formula & symmetry & system & functional & remark & result & experiment \\
\hline
AlIn3P3Sb & Pm, no. 6 & uniaxial strain ∥ [100]: +1.2% & DFT (PBEsol) & without LO-TO splitting & highest phonon wavenumber at q = 0 (without LO–TO splitting) 412 cm^-1 & - \\
IrCuAl2 & Cmme, no. 67 & - & r²SCAN+SOC & - & E_f -0.7 eV atom⁻¹ & - \\
V4In3 & P6/mmm, no. 191 & - & DFT (PBEsol) & not the ground state; doubtful & compression modulus 119 GPa & - \\
CaPbSO6 & P312, no. 149 & - & HISS+SOC & doubtful & direction-averaged hole mass m_h (harmonic mean) 7.281 m₀ & - \\
Nb3Zn & Pm-3n, no. 223 & - & DFT (r2SCAN) & - & mean atomic volume 17 Å³/atom & - \\
W3Mo3Al2 & P-4m2 & - & SOGGA & - & DOS near E_F (about ±0.2 eV) 0.864 states/eV per atom & - \\
BeCdO2 & I-42d & at 3 GPa & PBEsol+D3(BJ)-ATM & - & frequency of the lowest Γ-point optical mode (negative values denote imaginary frequencies) 118.6 cm^-1; average high-frequency dielectric constant 4.736; direction-averaged n(0) 2.176; birefringence Δn (n_e − n_o) -0.013 & - \\
Ge2SeS & Cm, no. 8 & - & DFT (LDA) & - & Γ-point frequency of the computational cell's topmost phonon branch 310.0 cm^-1 & - \\
Cd2BeS2Te & I-4m2 & - & DFT (LDA) & - & CBM effective mass 0.14 m₀ & - \\
Cs2PdH6 & Fm-3m & - & DFT (PBEsol) & - & modulus of rigidity (Hill average) 5.55 GPa; Hill Young's modulus E_H 14.66 GPa; second-order elastic constant C11 20.86 GPa; second-order elastic constant C12 9.90 GPa; second-order elastic constant C44 5.60 GPa & - \\
Li7O2I3 & I4/mmm, no. 139 & - & DFT (LDA) & - & direction-averaged hole mass m_h (harmonic mean) 1.442 m₀ & - \\
CdI2-type germanium diiodide & - & (0001) in-plane biaxial strain of +0.75% & DFT (LDA) & - & calculated bandgap energy 1.7 eV & unstrained GeI2 (P-3m1): band gap = 2.59 eV (optical measurement) \\